First-principles data

ordered GaAs₀.₅Sb₀.₅ (No. 156) was studied in r²SCAN, where its a-axis lattice constant equals 4.164 angstrom and its lattice parameter c equals 6.877 angstrom.
Sn substituting for vanadium (site 3 of 3) in Bi₃V₃N₈ (bismuth vanadium nitride) (No. 6) (1-in-6 replacement) was studied in PBE, where its a-axis lattice constant equals 7.969 angstrom, its cell length b equals 3.411 angstrom, its lattice parameter c equals 9.291 angstrom, its average distance from the dopant site to its 4 nearest neighbors equals 2.081 angstrom and its relative change in mean atomic volume equals 1.072 %.
CdMnTe₂ (cadmium manganese telluride) (No. 8) was studied in PBEsol, where its a-axis lattice constant equals 7.693 angstrom, its cell length b equals 4.509 angstrom and its lattice parameter c equals 7.733 angstrom.
Within PBE+D3(BJ), Cl substituting for Se (site 4 of 4) in ordered W₀.₇₅Mo₀.₂₅SSe (No. 8) (doped with 12.5% chlorine) is found to have an a-axis lattice constant of 25.66 angstrom, a cell length b of 3.198 angstrom, a lattice parameter c of 5.533 angstrom, an average distance from the dopant site to its 3 nearest neighbors of 2.514 angstrom and a relative change in mean atomic volume of -0.834 %.
B substituting for N in Hf₃CN₂ (No. 164) (doped with 5.56% boron) was studied in PBEsol, where its a-axis lattice constant equals 3.215 angstrom, its lattice parameter c equals 7.857 angstrom, its average distance from the dopant site to its 6 nearest neighbors equals 2.279 angstrom and its relative change in mean atomic volume equals 0.709 %.
Substitutional P in t-selenium (1-in-27 replacement) was studied in PBE+D3(BJ), where its a-axis lattice constant equals 4.071 angstrom, its lattice parameter c equals 5.059 angstrom, its average distance from the dopant site to its 2 nearest neighbors equals 2.318 angstrom and its relative change in mean atomic volume equals -3.110 %.
Within PBE, In3Al2PAs4 (Cm) is found to have an a-axis lattice constant of 13.94 angstrom, a cell length b of 4.207 angstrom, a lattice parameter c of 10.28 angstrom, a volumetric mass density of 4.614 g/cm3, a ⟨dNN⟩ of 2.501 angstrom and a cell angle beta (conventional cell) of 119.4 degrees.
Within r²SCAN, ThCr2Si2-type YIr₂Si₂ is found to have an a-axis lattice constant of 4.062 angstrom and a lattice parameter c of 9.934 angstrom. As measured, it has a = 4.048 Å (ThCr2Si2-type (low-temperature polymorph), 300 K, powder XRD).
Within PBEsol, Ge substituting for As (site 2 of 3) in In₃Ga₂AlAs₆ (indium gallium aluminum arsenide) (No. 115) (1-in-12 replacement) is found to have an a-axis lattice constant of 4.124 angstrom, a lattice parameter c of 17.92 angstrom, an average distance from the dopant site to its 4 nearest neighbors of 2.533 angstrom and a relative change in mean atomic volume of 0.066 %.
Within r²SCAN, Ti substituting for Sc in Sc₂BC₂ (No. 139) (1-in-10 replacement) is found to have an a-axis lattice constant of 3.315 angstrom, a lattice parameter c of 10.62 angstrom, an average distance from the dopant site to its 5 nearest neighbors of 2.245 angstrom and a relative change in mean atomic volume of -2.018 %.
CrSi (chromium monosilicide) (No. 194) was studied in PBE, where its a-axis lattice constant equals 4.149 angstrom, its lattice parameter c equals 4.656 angstrom, its volumetric mass density equals 3.831 g/cm3, its ⟨dNN⟩ equals 2.328 angstrom and its smallest interatomic separation equals 2.328 angstrom. In experiments on CrSi (B20, P213), the density is 5.38 g/cm³.
Within PBEsol, Si5CGe4 (R3m) is found to have an a-axis lattice constant of 3.766 angstrom and a lattice parameter c of 46.39 angstrom.
Within PBEsol, L12 ScIn₃ is found to have an a-axis lattice constant of 4.450 angstrom. When it is measured, a = 4.477 Å (Cu3Au type).
K₂PtC₂ (potassium platinum carbide) (No. 164) was studied in r²SCAN, where its a-axis lattice constant equals 5.121 angstrom and its lattice parameter c equals 5.216 angstrom. Experiment gives K2PtC2 (P-3m1) a = 5.123 Å (298 K, neutron powder diffraction).
hexagonal-diamond germanium (with -2% equibiaxial strain applied parallel to (0001)) was studied in PBE, where its a-axis lattice constant equals 3.983 angstrom and its lattice parameter c equals 6.739 angstrom. When Ge (P63/mmc) is measured, a = 3.986, c = 6.577 Å (nanostructure, synchrotron X-ray diffraction).
Within PBEsol, hexagonal tantalum disilicide is found to have an a-axis lattice constant of 4.765 angstrom, a lattice parameter c of 6.555 angstrom, a volumetric mass density of 9.165 g/cm3, a ⟨dNN⟩ of 2.566 angstrom and a smallest interatomic separation of 2.550 angstrom. Experimentally, it has a = 4.749, c = 6.609 Å (hexagonal, reaction layer in SiC/Ta/SiC diffusion-bonded joint, X-ray diffraction) and a density of 9.2 g/cm³.